Q: What does DFT-LDA give for Cd₃Mg₃Sb₄ (space group P4̄2m, tetragonal)?
A: The calculated energy gap is 0.0 eV.

Q: What does MS2 give for Ga2In3AlN6 (space group Amm2) (remark: doubtful: it includes the strain energy of another functional's geometry)?
A: The heat of formation is 0.0 eV/atom.

Q: What does WC give for PdPtK₄C₄ (space group P3̄m1, trigonal)?
A: The electron effective mass is 0.32 m₀.

Q: What does PBE+D3(BJ) give for Pt₃Ti₂Se₁₀ (space group P3̄m1, trigonal) ((112̄0) in-plane biaxial strain of -1%)?
A: The total energy per atom referenced to zero strain is 1.547 meV atom⁻¹ and the mean in-plane stress (negative in compression) is -1.159 GPa.

Task: estimate the PET-MAD-S 1.6 (machine-learned potential) result for Ti₃WSi₄ (space group Pmm2, orthorhombic).
Answer: Hill-averaged shear modulus GH 60.72 GPa and E_VRH 160.2 GPa

Task: estimate the r²SCAN+D3(BJ) result for ZrHf₂S₅Se (space group P3m1, trigonal) ((0001) in-plane biaxial strain of -1.5%).
Answer: lattice parameter along the a axis 3.602 Å, c-axis length 17.85 Å, crystallographic density Dx 5.693 g/cm^3, average distance from each atom to its closest neighbor 2.546 Å, minimum distance from S to its nearest neighbors 2.517 Å and maximum distance from S to its first-shell neighbors 2.548 Å

Task: estimate the GLLB-SC result for SiO2 (space group C2/c) (-2.25% uniaxial strain along [100], other dimensions held).
Answer: electron effective mass 0.58 m₀
Measurements on SiO2 (amorphous) find an electron mass of 0.5 m_e (film, tunnelling effective mass, thermally grown thin oxide, Fowler-Nordheim tunnelling).

Q: What does GGA-PBEsol give for D022 TiAl3 (space group I4/mmm)?
A: The product of resistivity and electron mean free path in the ab plane is 14.09 10⁻¹⁶ Ω m² and the ρλ figure of merit for c-axis transport is 15.15 10⁻¹⁶ Ω m².

Q: What does DFT-LDA give for Ga₂SeS (space group P3̄m1, trigonal) (ordered P3̄m1 structure with 17% unlike-atom pairs) (remark: doubtful: it includes the strain energy of another functional's geometry)?
A: The heat of formation is -0.6 eV/atom.

Q: What does PET-OMAD-S (machine-learned potential) give for W₄TaGeSi₉ (space group I4mm, tetragonal)?
A: The Hill-averaged shear modulus GH is 154.8 GPa, the E_VRH is 370.4 GPa, the C11 is 357.5 GPa, the C12 is 126.6 GPa, the C13 is 101.1 GPa and the C33 is 465.0 GPa.

Q: What does GGA-PBEsol give for rhombohedral lanthanum aluminium oxide (space group R3̄c, rhombohedral) ((112̄0) in-plane biaxial strain of +1%)?
A: The cell volume per atom is 11 Å^3/atom.
In experiments on unstrained LaAlO3 (R-3c), the volume is 11.05 Å³/atom (diffraction).

Q: What does SevenNet-0 (machine-learned potential) give for a freestanding sheet of vanadium(IV) selenide (VSe₂) (both in-plane lattice constants changed by +0.8%) (remark: not the ground state)?
A: The lowest zone-centre optic mode frequency (negative when imaginary) is 115.5 cm⁻¹.